{"formula": "Br1 Cu1 Se1 Te1", "sg": "P212121, orthorhombic", "xc": "r2SCAN+rVV10", "density [g/cm³]": 5.21, "signed distance to the hull of all other phases (positive above) [meV atom⁻¹]": 23, "cohesive energy (E_coh) [eV per atom]": 2.94}
{"formula": "SrB8O7N4", "sg": "C2", "xc": "DFT-r2SCAN", "average volume per atom [Å^3/atom]": 10.6}
{"formula": "Bi1 K1 Na2", "sg": "Fm-3m, cubic", "xc": "DFT-HSE06", "theoretical energy gap [eV]": 0.46}
{"formula": "Na3I2Cl", "sg": "P-3m1", "xc": "r2SCAN+rVV10", "ΔHf [eV per atom]": -1.67}
{"formula": "Cr1 O4 Y2", "sg": "Immm, orthorhombic", "xc": "r2SCAN+U", "maximum local magnetic moment [Bohr magnetons]": 2.93, "saturation magnetic polarisation Js [T]": 0.00, "magnetic energy difference ΔE = E_other − EFM (lowest-energy other order) [meV per magnetic atom]": -133}
{"formula": "KNiO2", "sg": "C2/c", "xc": "r2SCAN+U", "magnetic moment per atom [μB per atom]": 0.00}
{"formula": "SrIr3Be2", "sg": "P6/mmm", "xc": "DFT-r2SCAN", "average volume per atom [Å^3/atom]": 14.8}
{"formula": "dichromium trisulfide", "sg": "R-3c, rhombohedral", "xc": "DFT-r2SCAN", "maximum local magnetic moment [Bohr magnetons]": 2.79, "saturation magnetic polarisation Js [T]": 0.82, "magnetic energy difference ΔE = E_other − EFM (lowest-energy other order) [meV per magnetic atom]": 24.4, "measured": "Cr2S3 (β, R-3): ordered moment = 1.36 μB (for Cr, 4.2 K, Cr II site)"}
{"formula": "Al1 O4 Ru1", "sg": "I41md, tetragonal", "xc": "DFT-r2SCAN", "density [g/cm³]": 5.44, "signed distance to the hull of all other phases (positive above) [meV atom⁻¹]": -11, "cohesive energy (E_coh) [eV per atom]": 5.53}
{"formula": "Hg1 O2 Sr1", "sg": "C2/c, monoclinic", "xc": "DFT-r2SCAN", "average volume per atom [Å^3/atom]": 18.9, "measured": "Hg1 O2 Sr1 (P3221): volume = 20.14 Å³/atom (diffraction)"}
{"formula": "T2-MgAl2C2", "xc": "r2SCAN+rVV10", "magnetic moment per atom [μB per atom]": 0.00}
{"formula": "Be4 O8 Ti3", "sg": "C2/m, monoclinic", "xc": "DFT-PBE", "average volume per atom [Å^3/atom]": 9.0}
{"formula": "Eu1 Ga1 Ni1", "sg": "Pnma, orthorhombic", "xc": "DFT-r2SCAN", "ΔHf [eV per atom]": -0.43}
{"formula": "O6 Tc2 Ti1", "sg": "P-31m, trigonal", "xc": "r2SCAN+U", "density [g/cm³]": 5.97, "signed distance to the hull of all other phases (positive above) [meV atom⁻¹]": 39}
{"formula": "B3 Tc4 V3", "sg": "P63mc, hexagonal", "xc": "DFT-r2SCAN", "average volume per atom [Å^3/atom]": 11.3}
{"formula": "Fe1 Li3 O4", "sg": "C2/m, monoclinic", "xc": "r2SCAN+U", "density [g/cm³]": 3.59, "signed distance to the hull of all other phases (positive above) [meV atom⁻¹]": 55}